{"formula": "Rb₂CrO₃", "sg": "Pbcn, #60", "xc": "PBEsol+DMFT at 600 K", "magnetic-ion contribution to the states at the poorer edge of that gap [%]": 66}
{"formula": "AlSe₄S₂Br₃", "sg": "P1̄, #2", "xc": "r²SCAN+D4", "magnetic moment [μB per atom]": 0.0}
{"formula": "Be2Fe(PO4)2", "sg": "C2", "xc": "r²SCAN+U", "formation energy [eV/atom]": -2.6}
{"formula": "NaMn2F6", "sg": "P-31c", "xc": "DFT (PBE)", "density [g/cm³]": 3.58, "energy above the convex hull of competing phases [meV per atom]": 29, "cohesive energy per atom [eV/atom]": 4.25, "electronic density of states at the Fermi level N(E_F) [per eV per atom]": 0.21}
{"formula": "NpO₃", "sg": "Pnma, #62", "xc": "DFT (r2SCAN)", "formation energy [eV/atom]": -3.0}
{"formula": "Rb2SrHfO4", "sg": "P2/c", "case": "compare: mixture", "xc": "RPBE", "V_RPBE [Å³ per atom]": 18.33, "ΔE_f (RPBE) [eV/atom]": -2.312}
{"formula": "KMn₃AsS₂", "sg": "Immm, #71", "xc": "DFT (r2SCAN)", "density [g/cm³]": 3.32, "energy above the convex hull of competing phases [meV per atom]": 18, "cohesive energy per atom [eV/atom]": 3.73}
{"formula": "Ba₅O₃I₄", "sg": "Imm2, #44", "xc": "DD-r²SCANH with spin-orbit coupling", "DD-r2SCANH minimum direct gap minus fundamental gap [eV]": 0.06}
{"formula": "Li₃Ni₂NbO₆", "sg": "C2/m, #12", "xc": "r²SCAN+U", "volume per atom [Å³ per atom]": 9}
{"formula": "CuPdAsS₂", "sg": "Cmc2₁, #36", "xc": "DFT (PBE)", "formation energy [eV/atom]": -0.3}
{"formula": "Ag3GeO4", "sg": "P-43n", "xc": "DFT (r2SCAN)", "density [g/cm³]": 6.98, "energy above the convex hull of competing phases [meV per atom]": 21, "cohesive energy per atom [eV/atom]": 3.74, "electronic density of states at the Fermi level N(E_F) [per eV per atom]": 0.34}
{"formula": "Cs₃HoO₃", "sg": "C2/m, #12", "xc": "DFT (r2SCAN)", "formation energy [eV/atom]": -2.1}
{"formula": "AcGaN", "sg": "C2/m", "xc": "r²SCAN+rVV10", "volume per atom [Å³ per atom]": 21}
{"formula": "LiBr", "sg": "P6₃/mmc, #194", "xc": "r²SCAN+D4", "formation energy [eV/atom]": -1.7, "experiment": "LiBr (Fm-3m): formation enthalpy -350.2 kJ/mol (298 K, thermochemical tables)"}
{"formula": "MnRhAs", "sg": "P-62m", "xc": "DFT (PBE)", "formation energy [eV/atom]": -0.3}
{"formula": "B2 UAs", "xc": "DFT (PBE)", "magnetic moment [μB per atom]": 1.4}
{"formula": "MgSnF₆", "sg": "Fm3̄m, #225", "xc": "DFT-LDA", "formation energy [eV/atom]": -3.1}
{"formula": "CaBiO₂Br", "sg": "Cmcm, #63", "xc": "r²SCAN+rVV10", "volume per atom [Å³ per atom]": 19}
{"formula": "NbSiO₄", "sg": "I4₁/amd, #141", "xc": "DFT (PBE)", "magnetic moment [μB per atom]": 0.0}
{"formula": "Pb₂BeF₆", "sg": "P3̄m1, #164", "xc": "hybrid DFT (HSE06)", "formation energy [eV/atom]": -2.6}
{"formula": "Zn₂B₂O₅", "sg": "C2/c, #15", "xc": "DFT (r2SCAN)", "modulus of rigidity [GPa]": 19, "tensile modulus [GPa]": 53}
{"formula": "ScBeCH", "sg": "P6̄m2, #187", "xc": "r²SCAN+rVV10", "density [g/cm³]": 3.51, "energy above the convex hull of competing phases [meV per atom]": 35, "cohesive energy per atom [eV/atom]": 5.09, "electronic density of states at the Fermi level N(E_F) [per eV per atom]": 0.01}
{"formula": "AgZn₂GaS₄", "sg": "Pmn2₁, #31", "xc": "HSEsol", "volume per atom [Å³ per atom]": 20}
{"formula": "Zr5Sn3Si", "sg": "P63/mcm", "xc": "DFT (r2SCAN)", "volume per atom [Å³ per atom]": 21}